First-principles data

* Sn₃Zn₂Te₅ (R3̄m, no. 166), external pressure of 6 GPa: DFT (PBEsol) volume per atom 25 Å³ per atom
* Ta₃W₃Ti₂ (Immm, no. 71), external pressure of 4 GPa: DFT (PBEsol) DOS within ~0.2 eV of EF 1.064 states/eV per atom
* Cu₂ZnGa₂S₅ (Cm, no. 8): r2SCAN meta-GGA shortest Ga–X distance (X in the first shell) 2.255 Å, maximum first-shell bond length around gallium 2.331 Å
* TaIr7 (Fm-3m): rSCAN DOS within ~0.2 eV of EF 0.772 states/eV per atom
* Fe₃Pd (Pmmn, no. 59): r2SCAN meta-GGA calculated VBM–CBM gap 0.0 eV
* CaInI₃ (P2₁/m, no. 11): HSE06 hybrid DFT conduction-band effective mass 0.61 m0
* Sc₂Rh₄SnGe (P4/nmm, no. 129): LDA (VWN) (remark: doubtful) DOS within ~0.4 eV of EF 0.346 states/eV per atom
* C18H10Cl2O2S2 (P-1), at 4.5 GPa: r2SCAN+D4 (remark: doubtful: the cell isn't fully relaxed) conduction-band effective mass 4.30 m0
* SiSe₂ (Fd3̄m, no. 227): DFT (PBEsol) volume per atom 50 Å³ per atom; vs expt.: SiSe2 (Ibam): volume 28.28 Å³/atom (diffraction)
* VPt3 (P63/mmc), spins ferromagnetic: HSE06 hybrid DFT magnetic moment per atom 0.3 μ_B/atom; vs expt.: VPt3 (Pm-3m): saturation moment per atom 0.025 μB (4.2 K, high-field magnetization to 150 kOe)
* CrIr₃Ru₂ (Amm2, no. 38): r2SCAN meta-GGA volume per atom 14 Å³ per atom
* YNi₃Si₂ (P6/mmm, no. 191): MACE-MPA-0 (machine-learned potential) frequency of the lowest Γ-point optical mode (negative values denote imaginary frequencies) 71.72 cm-1
* YAg₂Sb (P6₃/mmc, no. 194): PET-OMat-S (machine-learned potential) formation energy per atom -0.4 eV atom⁻¹
* KCuZnO₂ (C2/m, no. 12): MACE-MPA-0 (machine-learned potential) bulk modulus B 49 GPa
* LuScB₂O₆ (R3̄, no. 148): DFT (PBEsol) calculated VBM–CBM gap 4.5 eV
* TaV₂Ni₆Zn₃ (Cmmm, no. 65): r2SCAN meta-GGA bulk modulus B 193 GPa
* Cs2CuBrCl6 (I4/mmm), +4.5% shear strain between [001] and [100]: HSE06 hybrid DFT calculated Eg^dir 1.556 eV, hole conductivity effective mass (directional harmonic mean) 1.018 m0, energy difference ΔE with respect to the unstrained lattice 0.060 meV atom⁻¹, shear stress 0.066 GPa
* Al2SeS, sheet, on the lattice of Ga2SeS: LDA+SOC conduction-band effective mass 0.47 m0
* Sc₈C₂N₂Se₃S (C2/m, no. 12), (001) in-plane biaxial strain of -4.5%: MS0 DOS within ~0.4 eV of EF 0.242 states/eV per atom
* Sc5AgS8 (F-43m): DFT (PBEsol) volume per atom 21 Å³ per atom
* Au₂AsSe (R3̄m, no. 166): DFT (PBEsol) volume per atom 19 Å³ per atom
* Ti₂NbVSi₄ (Pmmm, no. 47), (010) in-plane biaxial strain of -4.5%: PBEsol+SOC DOS within ~0.2 eV of EF 0.452 states/eV per atom
* GaAl3P4 (Pmm2): GFN1-xTB (tight binding) volume per atom 22 Å³ per atom
* BaMgAg2Al (I-4m2): MACE-MPA-0 (machine-learned potential) elastic tensor component C44 22.10 GPa, isotropic Poisson ratio (VRH) 0.314, vL (polycrystal) 3.241 km s⁻¹, polycrystalline transverse sound velocity 1.689 km s⁻¹, Debye temperature from elastic constants 191.2 K
* Ti₈SnGeN₄O₂ (Imm2, no. 44): r2SCAN meta-GGA maximum first-shell bond length around oxygen 2.250 Å
* C₇H₇BrO₄ (P1̄, no. 2): DD-PBE0 calculated Eg^dir 5.472 eV
* CsCl-type HfIr: r2SCAN meta-GGA ρ 17.72 g/cc, mean nearest-neighbor separation 2.826 Å, lattice parameter a 3.263 Å, average nearest-neighbor distance at the 8-coordinate Hf site 2.826 Å; vs expt.: a = 3.21 Å (CsCl type)
* K₂TlPO₄ (Imm2, no. 44), (001) in-plane biaxial strain of +1.5%: DFT (PBEsol) (remark: doubtful) conduction-band effective mass 0.93 m0
* Hg₄ZnSe₄Te (Imm2, no. 44), (001) in-plane biaxial strain of -2%: r2SCAN meta-GGA volume per atom 29 Å³ per atom
* MgTaOs₂ (P4/mmm, no. 123): HSE06 hybrid DFT volume per atom 15 Å³ per atom
* SnPt2SSe5 (P3m1), -1.2% biaxial strain in the (0001) plane: r2SCAN+D3(BJ) volume per atom 22 Å³ per atom
* Sr4GeSeBr2 (P2/m), on the lattice of Sr4GeSeI2: r2SCAN meta-GGA mean nearest-neighbor separation 3.192 Å, average nearest-neighbor distance at the 6-coordinate Br site 3.537 Å